Simulation summary

We ran r²SCAN on NbRuB in Pmma and found that its theoretical density is 9.32 g/cm³, its energy relative to competing phases is 9 meV/atom, its atomisation energy per atom is 6.93 eV/atom and its N(EF) is 0.52 per eV per atom.
We ran r²SCAN on the (0001) surface of Ba4Zn3Ga5 in P-6m2 and found that its γ_surf is 0.80 J m⁻².
We ran r²SCAN on Al6WO12 in R-3 and found that its shear modulus is 124 GPa and its Young's modulus is 317 GPa.
In experiments on MgCO3 (R-3c), the bulk modulus is 117 GPa (magnesite, single crystal, high-pressure single-crystal XRD). When magnesite (MgCO3) is calculated with r²SCAN+U, the incompressibility is 117 GPa.
We ran r²SCAN on CdTi2O5 in Cmcm and found that its incompressibility is 173 GPa.
When HoMoN2 in Pnma is calculated with HSE (remark: 4f levels left out), the theoretical bandgap energy is 0.00 eV.
We ran r²SCAN+rVV10 on ordered In0.75Al0.25P in P-43m and found that its theoretical density is 4.27 g/cm³, its energy relative to competing phases is 9 meV/atom and its atomisation energy per atom is 3.67 eV/atom.
When LiSnN in P6_3mc (temperature: 300, grain: 20, mass of: Li, mass: 23.0) is calculated with Boltzmann equation in r²SCAN+rVV10, with Li's mass set to 23, the orientation-averaged phonon thermal conductivity at room temperature from the Boltzmann transport equation using r²SCAN and a modified mass for one element is 4.00 W m-1 K-1, the lattice thermal conductivity along the most conductive direction at room temperature (BTE, r2SCAN, atomic mass of one element changed) is 5.08 W m-1 K-1, the minimum over directions of the lattice thermal conductivity κl at room temperature from r2SCAN Boltzmann transport with mass substitution on one element is 1.85 W m-1 K-1, the ratio of κph along the most conductive direction to that along the least conductive at room temperature with one element assigned a different mass (Boltzmann transport, r²SCAN meta-GGA) is 2.75, the mean phonon thermal conductivity of the isotopically pure crystal at room temperature from the Boltzmann transport equation in r2SCAN, with the mass of one element altered is 4.06 W m-1 K-1 and the average frequency-normalised phonon broadening at room temperature from Boltzmann transport in r2SCAN with a modified mass for one element is 3.52 %.